DFT results

r²SCAN+U+rVV10 gives cuprite (dicopper oxide) a net magnetic moment of 0.00 μB per atom.
r²SCAN predicts that VGa in P4/mmm, no. 123 (non-spin-polarized) has a formation energy of -0.26 eV per atom.
r²SCAN+rVV10 predicts that FeNbTe₂ in P3m1, no. 156 has a volume of 24.5 Å³ per atom. In experiments on FeNbTe2 (Pmna), the volume is 22.38 Å³/atom (diffraction).
r²SCAN predicts that SrBeO2 in P3121 has a shear modulus of 70 GPa and a Young's modulus of 179 GPa.
rev-vdW-DF2 predicts that Si₈C₃F₂₂ in C2, no. 5 has a formation energy of -2.63 eV per atom.
r²SCAN+rVV10 predicts that MgNi₄S₅ in I4/mmm, no. 139 has a formation energy of -0.48 eV per atom.
HSE06 predicts that NH4Mo2F13 in P1 has a theoretical band gap of 4.89 eV.
r²SCANh gives NaCaAlIrO₆ in P4/n, no. 85 a volume of 10.5 Å³ per atom.
r²SCAN predicts that the (111) face of NaFePd₆ in Fm3̄m, no. 225 has a surface energy of 1.25 J/m².
r²SCAN gives NbFeC₂ in R3̄m, no. 166 a density of 7.49 g/cm³, an energy above competing phases of 412 meV/atom, a cohesive energy of 6.49 eV/atom and a states at Fermi level of 0.25 per eV per atom.
r²SCAN+U predicts that CuMn₃CrO₈ in R3m, no. 160 has a density of 4.87 g/cm³ and an energy above competing phases of 36 meV/atom.
r²SCAN predicts that MgFe3Al2 in P-3m1 (no spin) has a formation energy of 0.40 eV per atom.